According to r²SCAN, Cs₆W₂MoO₁₂ (C2/m, No. 12) (remark: without LO-TO splitting) has a top zone-centre optical mode of 933 cm-1. At the r²SCAN level, ScMgZr₂ (P4/mmm, No. 123) shows a mean atomic volume of 23 Å³/atom. According to r2SCAN, on the structure from HSE06, of the electrons alone, at long wavelengths, Cs₂TiW₃O₁₂ (Cm, No. 8) has a r2SCAN refractive index of 2.179 and a r²SCAN-calculated refractive index anisotropy Δn of 0.145. At the r²SCAN level, BaInGa₃ (I4mm, No. 107) shows a minimum eigenvalue of the electron-phonon resistivity tensor ρ_e-ph at room temperature of 20.67 μΩ-cm, a ratio of the largest to the smallest principal resistivity of 2.06, a phonon contribution to the resistivity at 77 K (Ziman formula, r2SCAN meta-GGA) of 5.03 μΩ-cm, a phonon-limited (1/ρ)(dρ/dT) at room temperature from r2SCAN of 0.347 % per K, a r2SCAN Drude scattering time τ at room temperature of 8.1 fs and a ħω_p (r²SCAN) of 4.92 eV. According to r²SCAN, LuMo₆S₈ (R-3, No. 148) has a net magnetization of 0.0 μB/atom. At the r2SCAN with independent particles and HSE06's gap, at long wavelengths level, AgSnF7 (Cm) shows a static birefringence Δn (IPA) of 0.284 and a zero-frequency IPA refractive index n(0) of 1.66. At the GGA-PBE level, Na2Ge2AsP (R3m) shows a net magnetization of 0.0 μB/atom. According to GGA-PBEsol, PdTl₂ (I4/mcm, No. 140) has a formation energy per atom of -0.2 eV/atom. At the r2SCAN+D4, averaged at 300 K level, NbSBr₂ (C2, No. 5) shows a mean hole effective mass m_h* of 28.23 m₀. According to r²SCAN, SrZnAsF (P4/nmm) has a calculated energy band gap of 1.1 eV. At the r2SCAN+rVV10 level, NaCaCu2O4 (Amm2) shows a net magnetization of 0.0 μB/atom. At the r²SCAN level, Na2Ca5O5 (I4/mmm) shows a net magnetization of 0.0 μB/atom. At the HSE level, alpha-Y₂TiO₅ shows a low-frequency dielectric constant of 14. At the r2SCAN+rVV10, averaged at 300 K level, ZnAs2 (P21/c) shows a mean hole effective mass m_h* of 0.31 m₀. Experiment gives it a hole mass of 2.45 m_e (monoclinic). According to r2SCAN+rVV10, Li₂AlCl₅ (P2₁, No. 4) has a density of 1.98 g/cm³, an E_compound − E_competing phases of 37 meV atom⁻¹ and an energy of cohesion of 3.66 eV/atom. According to r2SCAN, from the optical spectrum, KZrO₂ (R-3m, No. 166) has a conduction-electron plasma energy of 4.03 eV. At the PBEsol, harmonic level, CoNiBeSi (F-43m, No. 216) shows a minimum PBEsol ω_opt at Γ (< 0 if imaginary) of 221 cm-1, a PBEsol wavenumber of the highest mode at q = 0 with no LO-TO correction of 422 cm-1, a minimum phonon wavenumber over wave vectors that double the unit cell (DFT-PBEsol, negative when imaginary) of 137 cm-1, a GGA-PBEsol frequency of the leading phonon instability (negative, 0 if absent) of 0 cm-1, a maximum lattice vibrational frequency at the PBEsol level of 441 cm-1 and a centroid of the PBEsol phonon density of states of 289 cm-1. At the r²SCAN level, Ga₃SbSe₂Br₂ (Imm2, No. 44) shows a r2SCAN high-frequency relative permittivity of 6.06. At the HSE06 with spin-orbit coupling level, Ba2CdAs2 (Cmc21) shows a HSE06 single-axis weight of the spin polarisation at the bottom of the conduction band of 51 %, a HSE06 spin-splitting energy ΔE at the CBM of 0.000 meV, a HSE06 band-gap energy (SOC included) of 0.98 eV, a HSE06 share of the spin texture along one axis near the VBM of 50 %, a spin splitting at the top of the valence band with the HSE06 hybrid functional of 1 meV and a HSE06 valence-band split-off energy of 0.221 eV. According to HSE, vanadium pentoxide (V₂O₅) (C2/m, No. 12) has a calculated minimum direct band gap of 3.97 eV. Measurements on V2O5 (Pmmn) find a smallest direct gap of 2.3 eV (powder, diffuse reflectance). According to r²SCAN, Mg₂NbN₃ (P-1, No. 2) has a formation energy per atom of -1.2 eV/atom. At the an independent-particle absorption spectrum with spin-orbit coupling (PBE, with HSE06's shift) level, AuGaO₃ (Pmma, No. 51) (gap: HSE06, wavelength: 589, thickness: 500) shows a calculated blueshift of the optical absorption onset from the electronic band gap, spin–orbit effects included of 0.22 eV, a variation of the optical absorption onset with polarisation (SOC included) of 0.02 eV, an α_SOC(589 nm) of 0.00 per μm, an upper limit of solar power conversion efficiency (PCE) for a 500 nm film with SOC included of 4.8 %, a refractive index at 589 nm including spin-orbit coupling of 2.44 and a double refraction at a wavelength of 589 nm with spin-orbit effects included of 0.601. According to r²SCAN, lithium aluminum disulfide (LiAlS₂) (Pna2₁, No. 33) has an attenuation length at a wavelength of 30.4 nm from time-dependent DFT of 487.1 nm, an attenuation length at a wavelength of 58.4 nm from time-dependent DFT of 29.1 nm, a reflectance at a wavelength of 30.4 nm from time-dependent density functional theory of 0.16 %, a reflectance at a wavelength of 58.4 nm from time-dependent density functional theory of 6.4 % and a ratio of the absorption depth at 30.4 nm to that at 58.4 nm of 16.7. At the HSE level, ZrTi(CN2)N2 (P3m1) shows a calculated energy band gap of 2.3 eV.